compound	symmetry	system	method	result	experiment
rhombohedral InGaPAs	R3m, No. 160	(11-20) surface, 6.2 Å thick	revPBE+D3(BJ)	valence band maximum below the vacuum level 5.07 eV	-
rhombohedral GeBi<sub>2</sub>Te<sub>4</sub>	R-3m, No. 166	-	rVV10	lattice parameter along the a axis 4.431 Å; length of lattice vector c 41.91 Å; ρ<sub>calc</sub> 6.996 g cm⁻³; mean nearest-neighbour distance 3.091 Å; average layer spacing d<sub>avg</sub> 13.97 Å	a = 4.28, c = 39.2 Å (diffraction), density = 7.512 g/cm³ (trigonal, calculated from X-ray cell)